{"formula": "Co1 Rb5 Se4", "sg": "Cmc21", "xc": "r2SCAN+rVV10", "volume [Å³/atom]": 38}
{"formula": "O20 Pb1 Sn9", "sg": "P2/m", "xc": "r2SCAN+rVV10", "volume [Å³/atom]": 12}
{"formula": "S24 Sc4 Zr9", "sg": "C2/m", "xc": "r2SCAN+rVV10", "volume [Å³/atom]": 23}
{"formula": "Sn1 Yb1", "sg": "P4/mmm", "xc": "DFT (PBEsol)", "volume [Å³/atom]": 25, "observed": "volume 27.06 Å³/atom (diffraction)"}
{"formula": "Ca2 Cu1 Ga3 P4", "sg": "R3m", "xc": "DFT (r2SCAN)", "volume [Å³/atom]": 20}
{"formula": "Mn1 N1", "sg": "F-43m", "xc": "r2SCAN+rVV10", "volume [Å³/atom]": 11}
{"formula": "In3TiSe3S2", "sg": "Pm", "xc": "r2SCAN+rVV10", "volume [Å³/atom]": 24}
{"formula": "Fr5SbTe4", "sg": "P1", "xc": "r2SCAN+D4", "volume [Å³/atom]": 61}